Formula	Symmetry	System	experimental value	Functional	Average volume per atom [A^3/atom]
InGa2B2N5	R3m	at 1.5 GPa	-	DFT-HSE06	10
Ag3VTe4	P-43m, No. 215	-	-	rev-vdW-DF2	33
LaRh2NiB	P4/mmm	-	-	DFT-r2SCAN	15
Sc2PdZn	Immm, No. 71	-	-	DFT-r2SCAN	18
Ag2HgBr2I2	P1, No. 1	-	-	GFN1-xTB (tight binding)	35
Ga2Sb	P63/mmc, No. 194	-	-	DFT-r2SCAN	22
Au8SF6	R-3, No. 148	-	-	DFT-HSE06	17
Zn2LaInSi	I4mm, No. 107	-	-	optB88-vdW	21
MgCdZn2S3Se	Cm	-	-	DFT (LDA)	21
GeS2	P21, No. 4	-	GeS2 (I-42d): volume = 22.88 Å³/atom (diffraction)	DFT-HSE06	26
KNbO3	P4mm, No. 99	-	volume = 12.98 Å³/atom (diffraction)	AM05	13
antiperovskite Sr3PbO	Pm-3m, No. 221	+2% isotropic strain within the (110) plane	unstrained Sr3PbO (Pm-3m): volume = 27.32 Å³/atom (diffraction)	DFT-HSE06	29
Hf2TaNbGe2	Immm, No. 71	-	-	SevenNet-l3i5 (machine-learned potential)	18
Lu2HfC2	Immm, No. 71	-	-	DFT-r2SCAN	17
ScCuO2	C2/m, No. 12	-	ScCuO2 (P63/mmc): volume = 12.79 Å³/atom (300 K, diffraction)	DFT-HSE06	13
ordered Ge0.5Si0.5O2	P2221, No. 17	-	-	AM05	16